First-principles data

With r²SCAN, we obtain for the Cu-Zn-Al compound Cu4ZnAl [#12] (remark: doubtful: it relaxed to a cell whose proportions differ from the given one's by over 8%) a cell volume per atom of 12.2 Å³/atom.
Calculations on the barium titanium tin oxide Ba2TiSnO6 [#225] with GGA-PBEsol yield a cell volume per atom of 13.2 Å³/atom.
Calculations on the lanthanum nickel oxide La4NiO8 [#65] with GGA-PBEsol yield a cell volume per atom of 13.4 Å³/atom.
Calculations on the hafnium zirconium platinum selenide HfZr2PtSe8 [#12] with rev-vdW-DF2 yield a cell volume per atom of 24.2 Å³/atom.
With LDA, we obtain for NiCuAl4 [C2/m] a cell volume per atom of 13.3 Å³/atom.
Calculations on the potassium scandium bismuth oxide KScBi2O6 [#146] (R3 ordering, 38% unlike pairs) with GGA-PBEsol yield a cell volume per atom of 14.5 Å³/atom.
Calculations on the scandium indium germanide Sc5In4Ge [#123] with r²SCAN yield a cell volume per atom of 21.7 Å³/atom.
Calculations on Al2Ga2BP5 [#160] (R3m ordering, 14% unlike pairs) with HSE06 yield a cell volume per atom of 18.6 Å³/atom.
Calculations on ordered InTe0.5S0.5 [#46] (-1.2% equibiaxial strain in (001)) with rev-vdW-DF2 yield a cell volume per atom of 29.3 Å³/atom.
Calculations on MgSnSi2O6 [#148] (R3 ordering, 75% unlike pairs) with r²SCAN+rVV10 yield a cell volume per atom of 12.4 Å³/atom.
Calculations on Ti5Ru6 [Immm] (-2% biaxial strain in the (100) plane) with GGA-PBEsol yield a cell volume per atom of 14.4 Å³/atom.
With GAM, we obtain for silver bismuth sulfide [#99] a cell volume per atom of 26.0 Å³/atom. In experiments on AgBiS2 (P-3m1), the volume is 22.79 Å³/atom (diffraction).
Calculations on Ge2Si11C [#44] (+1.6% equibiaxial strain in (100)) with GGA-PBEsol yield a cell volume per atom of 19.1 Å³/atom.
With PET-MAD-S 1.6 (machine-learned potential), we obtain for the Hf-Zr-Ag compound HfZr2Ag [#123] (+2% equibiaxial strain in (110)) a cell volume per atom of 21.9 Å³/atom.
Calculations on the magnesium lead chloride Mg2PbCl6 [#162] (+3% equibiaxial strain in (0001)) with PET-OMAD-S (machine-learned potential) yield a cell volume per atom of 25.3 Å³/atom.
With PET-OMat-S (machine-learned potential), we obtain for MnCu3Fe6Al6 [C2] (-1% biaxial strain in the (010) plane) a cell volume per atom of 11.9 Å³/atom.